* Rb2CuVS4 (rubidium copper vanadium sulfide) (Fddd, no. 70): r²SCAN+rVV10 density 3.32 g/cm^3, decomposition energy (negative if stable) 12 meV/atom, crystal binding energy relative to isolated atoms 4.08 eV per atom
* BiTeBr (Pnma, no. 62): r²SCAN+rVV10 static dielectric constant ε_0 30
* KScI3 (potassium scandium iodide) (P63/mmc, no. 194): r²SCAN+rVV10 cell volume per atom 38 Å3/atom
* matlockite-type BiOBr: HSE06+D3, of the electrons alone, at long wavelengths refractive index 2.458, n_max − n_min 0.315; vs measured: BiOBr (layered BiOBr, P4/nmm): refractive index 2.2 (nanostructure, at 1550 nm, in the basal plane, spectral ellipsometry)
* LiPdZnGe (lithium palladium zinc germanide) (F-43m, no. 216): r²SCAN cell volume per atom 14 Å3/atom
* ScRhO3 (scandium rhodium oxide) (R-3, no. 148): r²SCAN+rVV10 net magnetization 0.0 μB per atom
* CaPd3B (Pm-3m): r²SCAN cell volume per atom 16 Å3/atom
* LiPO3 (Cc, no. 9): HSE06 calculated bandgap energy 7.7 eV